Calculated properties

Crystal & Symmetry & System & Theory & Atomic volume [Å3/atom] & experiment \\
\hline
Ti$_6$N & No. 162 & - & DFT (LDA) & 14.5 & - \\
Bi4As2Se3S & Cm & - & HISS & 27.6 & - \\
CaSr$_2$BaTe$_4$ & No. 10 & (100) plane strained biaxially by +0.5% & PET-OMAD-S+D3(BJ) (machine-learned potential) & 34.8 & - \\
YCuNiB2C & I-4m2 & - & DFT (r2SCAN) & 11.1 & - \\
Hg$_2$SeTe & No. 156 & - & r2SCAN+SOC & 32.2 & - \\
Cu$_5$Ge & No. 155 & (0001) plane strained biaxially by +1.6% & DFT (LDA) & 11.8 & - \\
Li$_2$RbCsTe$_2$ & No. 99 & - & OFR2 & 32.5 & - \\
Si$_2$Sn & No. 129 & - & DFT (PBEsol) & 23.5 & - \\
niobium monocarbide (NbC) & No. 189 & - & hybrid DFT (HSE06) & 12.0 & NbC (Fm-3m): volume 11.16 Å³/atom (diffraction) \\
Al$_2$Au$_2$Se$_3$S & No. 6 & - & r2SCAN+rVV10+SOC & 24.5 & - \\
Pb$_3$SnCa$_2$Te$_6$ & No. 5 & - & DFT (r2SCAN) & 33.9 & - \\
Bi$_2$Ag$_3$Rb$_2$Fr & No. 166 & - & MS0 & 36.9 & - \\